Simulation summary

Experimentally, InSeI (I41/a) has a volume of 36.45 Å³/atom (diffraction). r²SCAN+D3(BJ) gives indium selenide iodide (space group C2/m) an atomic volume of 34.7 A^3/atom.